| Compound | Space group | Case | Functional | Remark | Result | experiment |
|---|---|---|---|---|---|---|
| intermetallic W2Ru6Al3Ga | I4mm, no. 107 | - | PET-MAD-S 1.6 (machine-learned potential) | - | G_VRH 103.2 GPa; Young's modulus E in the Hill approximation 267.4 GPa; maximum phonon frequency at Γ (simulation cell) 373.2 cm-1; ν (Hill average) 0.296; isotropic aggregate VP 5.625 km/s; polycrystalline shear wave velocity 3.029 km/s | - |
| Cd5SSeTe3 | R3m, no. 160 | uniaxially strained by -1.6% along [0001] | HSE | - | calculated Eg (direct) 1.049 eV; total energy per atom referenced to zero strain 1.475 meV/atom; σ (uniaxial, tension positive) -0.914 GPa | - |
| ScSrBaSbO6 | F-43m, no. 216 | - | GGA-PBEsol | - | total (electronic + ionic) dielectric constant 36.5 | - |
| LaAg2GeSi | I4mm | +1.2% biaxial strain in the (001) plane | SevenNet-0 (machine-learned potential) | without LO-TO splitting | highest optical phonon frequency at Γ 322 cm-1 | - |
| NiCo3GeSi3 | R3, no. 146 | - | r²SCAN | - | cell volume per atom 11.0 A^3/atom | - |
| K2ThSnS4 (potassium thorium tin sulfide) | P2/m, no. 10 | - | HSE | - | calculated energy band gap 2.01 eV | - |
| Sr2IrGe (strontium iridium germanide) | Amm2, no. 38 | - | r²SCAN | - | calculated energy band gap 0.00 eV | - |
| Pd2CuAs | Fm-3m | - | PET-OMat-S (machine-learned potential) | - | cell volume per atom 14.8 A^3/atom | - |
| MoC | Cmcm | - | r²SCAN | - | ρ_calc 7.966 g/cm³; mean nearest-neighbour distance 2.130 Å; a-axis lattice constant 3.025 Å; b lattice parameter 9.969 Å; lattice parameter c 2.986 Å; avg. NN distance at the C site (2 neighbors) 2.130 Å | MoC (phase not stated): density 9.2 g/cm³ |
| LaCuO3 | R-3c | +1.2% uniaxial strain along [0001] | r²SCAN | - | a-axis lattice constant 5.466 Å; lattice parameter c 13.33 Å; ρ_calc 7.232 g/cm³; mean nearest-neighbour distance 2.053 Å; minimum distance from Cu to its nearest neighbors 1.946 Å; distance from Cu to its farthest first-shell neighbor 1.946 Å | unstrained LaCuO3 (trigonal, R-3c): a = 5.499, c = 13.217 Å |
| Cr3Sr2As2O2 | I-4m2, no. 119 | - | HSE | - | cell volume per atom 17.3 A^3/atom | - |
| Ti3Pt | Pm-3n | -2% biaxial strain in the (111) plane | LDA | - | cell volume per atom 14.8 A^3/atom | unstrained Ti3Pt (Pm-3n): volume 15.91 Å³/atom (diffraction) |
| AlGaPBi | Cc, no. 9 | - | GGA-PBEsol | - | incompressibility 61 GPa | - |
| LaBi4AgS8 (lanthanum bismuth silver sulfide) | R3m, no. 160 | - | GGA-PBEsol | - | electron band mass 0.81 m₀ | - |
| intermetallic ZrVCr4 | F-43m, no. 216 | - | mBEEF | - | cell volume per atom 13.3 A^3/atom | - |
| ScSb2S4Br | C2/m, no. 12 | - | r²SCAN | - | lowest optical phonon frequency at Γ (imaginary shown as negative) 33.61 cm-1 | - |